Calculated properties

When a (11-20)-oriented surface of ordered Hg0.5Zn0.5S [#160] is calculated with DFT (r2SCAN), the E_vac − E_VBM is 5.89 eV. When CoCrO4 [#63] is calculated with r²SCAN+U, the volume is 11.9 Å3/atom. Measurements on it find a volume of 11.92 Å³/atom (diffraction). We ran DFT (r2SCAN) on YRuCu [Imma] and found that its volume is 17.0 Å3/atom. When Zr4GaN2 [#63] is calculated with DFT (r2SCAN), the resistivity ρ at 300 K is 37.6 micro-ohm cm. We ran DFT (r2SCAN) on Li2PdIn [#216] and found that its net magnetization is 0.00 μB/atom. We ran r²SCAN+U on Mn3OF5 [C2/m] and found that its r2SCAN+U BTE phonon MFP at 50% thermal conductivity accumulation at 300 K is 15.2 nm and its Γ_4ph/Γ_total of heat-carrying phonons at 300 K (r2SCAN+U, BTE) is 10.9 %. When Sr4LaTe5 [#139] is calculated with r²SCAN+rVV10, the optical transmission window width above the lowest-energy plasmon is 0.21 eV, the width of the photon-energy range with indefinite permittivity is 0.28 eV, the C* is 11, the lightness index L* is 48.2, the redness (a*) is 1 and the CIELAB b* is -11. When a (10-10)-oriented surface of NaBa3Ru2O9 [#194] is calculated with DFT (r2SCAN), the surface energy per unit area is 0.75 J/m^2.